First-principles data

At the DFT-PBEsol level, B2 cobalt aluminide (-1.6% biaxial strain in the (001) plane) shows an ab-plane electron-phonon resistivity at 300 K of 4.577 μΩ-cm, a 300 K lattice-scattering resistivity along c of 4.223 μΩ-cm, a λe-ph of 0.094 and an electronic mean free path ℓ at 300 K of 55.62 nm. As measured, unstrained CoAl (Pm-3m) has a resistivity of 16.6 μΩ cm.
At the DFT-PBEsol level, hcp Sc (P63/mmc) shows an ab-plane electron-phonon resistivity at 300 K of 62.53 μΩ-cm, a 300 K lattice-scattering resistivity along c of 24.68 μΩ-cm, a λe-ph of 0.503 and an electronic mean free path ℓ at 300 K of 2.277 nm. Experimentally, it has a resistivity of 70.9 μΩ cm (in the basal plane, 295 K, handbook value) and a resistivity of 28.7 μΩ cm (α, hcp, along c, 298 K).